1. Nb₇TaAs₃P₅ in C2, No. 5: r2SCAN lattice constant a 10.69 Å, lattice constant b 11.57 Å, lattice constant c 4.785 Å
2. Al₂CaTe₄ in Cccm, No. 66, substitutional selenium on the tellurium site (site 2 of 2), 1/16 substitution: r2SCAN lattice constant a 6.723 Å, lattice constant b 11.49 Å, lattice constant c 11.53 Å, mean distance from the doped site to its 2 nearest neighbours 2.427 Å, change in volume per atom -1.236 %
3. CuAl2-type In₂Ag, substitutional bismuth on the silver site, 1/8 substitution: r2SCAN lattice constant a 6.971 Å, lattice constant c 5.807 Å, mean distance from the doped site to its 10 nearest neighbours 3.148 Å, change in volume per atom 4.778 %
4. Ge₅S₂Se₂Te in Cm, No. 8: PBEsol lattice constant a 13.41 Å, lattice constant b 3.919 Å, lattice constant c 9.542 Å, density 5.414 g/cm³, mean distance to the nearest neighbour 2.587 Å, β of the conventional cell 119.3 °
5. PdTi₂Si₂ in C2/m, No. 12: r2SCAN lattice constant a 9.920 Å, lattice constant b 3.800 Å, lattice constant c 9.043 Å
6. Na₂KRbSe₂ in P4mm, No. 99: HSE06 lattice constant a 4.815 Å, lattice constant c 7.815 Å, density 3.011 g/cm³, mean distance to the nearest neighbour 3.088 Å, mean distance from Rb to its 9 nearest neighbours 3.586 Å
7. AlGaBN₃ in P2₁, No. 4: r2SCAN lattice constant a 5.117 Å, lattice constant b 4.739 Å, lattice constant c 5.125 Å
8. Pd5Ni2 in I4/mmm, Li substituting for Ni, 1 in 10: PBEsol lattice constant a 2.699 Å, lattice constant c 25.82 Å, mean distance from the doped site to its 12 nearest neighbours 2.569 Å, change in volume per atom 0.044 %
9. zirconium monosulfide in P4/nmm, No. 129, substitutional magnesium on the zirconium site, 1/16 substitution: r2SCAN lattice constant a 3.617 Å, lattice constant c 5.525 Å, mean distance from the doped site to its 6 nearest neighbours 2.564 Å, change in volume per atom 0.474 %
10. RhNb in P2/m, No. 10: r2SCAN lattice constant a 4.867 Å, lattice constant b 2.835 Å, lattice constant c 7.032 Å, density 10.37 g/cm³, mean distance to the nearest neighbour 2.743 Å, mean distance from Rh to its 12 nearest neighbours 2.808 Å
11. InAl9Sb10 in P1: r2SCAN lattice constant a 4.397 Å, lattice constant b 7.617 Å, lattice constant c 18.08 Å
12. AgC6F5 in Cmcm, B substituting for C (site 1 of 4), 4.17% B: HSE06+D3 lattice constant a 10.13 Å, lattice constant b 11.39 Å, lattice constant c 5.632 Å, mean distance from the doped site to its 2 nearest neighbours 1.537 Å, change in volume per atom 0.834 %
13. palladium(II) sulfate in C2/c, No. 15: PBEsol lattice constant a 7.286 Å, lattice constant b 6.414 Å, lattice constant c 7.585 Å; vs measured: a = 7.84, b = 5.18, c = 7.91 Å (on the paper's own axes)
14. SnGeSi₄ in Pm, No. 6, substitutional boron on the silicon site (site 4 of 8), 1/16 substitution: r2SCAN lattice constant a 6.798 Å, lattice constant b 3.921 Å, lattice constant c 9.851 Å, mean distance from the doped site to its 4 nearest neighbours 2.201 Å, change in volume per atom -3.908 %
15. ThSi2-type YSi2 in I41/amd, Lu substituting for Y, 1 in 10: r2SCAN lattice constant a 3.931 Å, lattice constant c 14.81 Å, mean distance from the doped site to its 12 nearest neighbours 3.060 Å, change in volume per atom -0.201 %
16. Sn₄ZrHf₂Au₄ in Fmm2, No. 42, substitutional zinc on the tin site (site 1 of 2), 1/12 substitution: r2SCAN lattice constant a 9.078 Å, lattice constant b 9.082 Å, lattice constant c 12.81 Å, mean distance from the doped site to its 4 nearest neighbours 2.768 Å, change in volume per atom -0.375 %
17. orthorhombic La2CoO4 in Cmce: r2SCAN lattice constant a 5.395 Å, lattice constant b 12.76 Å, lattice constant c 5.540 Å; vs measured: a = 3.896, c = 12.66 Å (distorted K2NiF4 type, pseudo-tetragonal cell, on the paper's own axes)
18. CdGa2Se2Te2 in P1: r2SCAN lattice constant a 5.993 Å, lattice constant b 6.059 Å, lattice constant c 7.007 Å
19. ReLi₅O₆ in C2/m, No. 12, substitutional cadmium on the lithium site (site 1 of 3), 1/20 substitution: r2SCAN lattice constant a 5.093 Å, lattice constant b 8.770 Å, lattice constant c 5.052 Å, mean distance from the doped site to its 6 nearest neighbours 2.235 Å, change in volume per atom 4.121 %
20. Zn₄CdSe₂Te₃ in Cm, No. 8: PBEsol lattice constant a 21.92 Å, lattice constant b 4.232 Å, lattice constant c 5.986 Å
21. MoNi₂Ge₃ in Pmc2₁, No. 26, substitutional aluminum on the germanium site (next to 4 Mo and 2 Ni), 1/12 substitution: r2SCAN lattice constant a 3.548 Å, lattice constant b 8.878 Å, lattice constant c 5.345 Å, mean distance from the doped site to its 6 nearest neighbours 2.524 Å, change in volume per atom -0.013 %
22. Ga₂Zn₃Se₆ in R3, No. 146: r2SCAN lattice constant a 6.867 Å, lattice constant c 19.36 Å
23. triclinic bismuth orthoniobate, substitutional silicon on the oxygen site (site 6 of 8), 1/16 substitution: HSE06 lattice constant a 5.744 Å, lattice constant b 8.158 Å, lattice constant c 7.810 Å, mean distance from the doped site to its 2 nearest neighbours 2.170 Å, change in volume per atom 8.465 %
24. ZnFr₂F₄ in I4/mmm, No. 139, substitutional chlorine on the fluorine site (next to 1 Zn), 1/20 substitution: r2SCAN lattice constant a 4.371 Å, lattice constant c 15.26 Å, mean distance from the doped site to its nearest neighbour 2.329 Å, change in volume per atom 4.332 %